Computed values

At the GGA-PBEsol level, NbMnSi (space group P-62m) shows a magnetic moment of 0.00 μB/atom. At the r²SCAN level, YNi3Al4O12 (space group Im-3) shows a largest atomic moment of 0.85 μB, a magnetisation of 0.20 T and a lead of parallel spins over the best other order of 1 meV per magnetic atom. According to the learned potential PET-MAD, at its own relaxed structure and not DFT's, HfO2 (space group P-31m) has a volume in a learned potential, at its own relaxed structure of 12.31 Å³ per atom, a formation energy in a learned potential, at its own relaxed structures of -3.658 eV per atom and an energy above rivals in a learned potential, at its own relaxed structures of 152 meV per atom. In experiments on HfO2 (P21/c), the volume is 11.53 Å³/atom (diffraction). In experiments on HfO2 (phase not stated), the formation enthalpy is -271.5 kcal/mol (298 K). At the r2SCAN+U level, Cu3FeGa4O9 (space group P-6m2) shows a density of 5.94 g/cm³ and an energy above competing phases of 65 meV/atom. At the r2SCAN+rVV10 level, InSb (space group Pnnm) shows a formation energy of -0.11 eV/atom. In experiments on InSb (F-43m), the formation enthalpy is -7.44 kcal/mol (298 K). According to r²SCAN, SrGa2GeN4 (space group P3121) has a volume of 12.8 Å³/atom. According to r²SCAN, YGe3N3 (space group P-31m) has a formation energy of -0.29 eV/atom. According to r²SCAN, Ag2GaO(BO3) (space group P-3) has a magnetic moment of 0.00 μB/atom.